DFT results

* Sn2Ge2SeTe3 (space group #6): GW (G0W0 from PBE) computed minimum direct band gap 0.605 eV
* Ga2Te5 (space group I4/m): r2SCAN meta-GGA computed minimum direct band gap 1.345 eV [expt.: Ga2Te5 (I4/m): smallest direct gap = 1.36 eV (film, optical absorption corrected for scattering)]
* SrLuCuS3 (space group Cmcm): DFT-LDA computed minimum direct band gap 1.420 eV
* GaSBr, 2D sheet: DFT (PBE) computed minimum direct band gap 1.601 eV
* HfSe2, sheet, +0.8% uniaxial strain in its plane, at right angles to a shortest lattice vector: HSE06@PBE computed minimum direct band gap 2.303 eV
* Ge3N4 (space group #220): PBE+D3(BJ) computed minimum direct band gap 1.679 eV
* cubic diamond (C), at 6 GPa: GW (G0W0 from PBE) computed minimum direct band gap 7.404 eV [expt.: C (diamond, Fd-3m) at ambient pressure: smallest direct gap = 7.3 eV (Γ25'v to Γ15c)]
* PbSi3C4 (space group #156): revTPSS computed minimum direct band gap 0.953 eV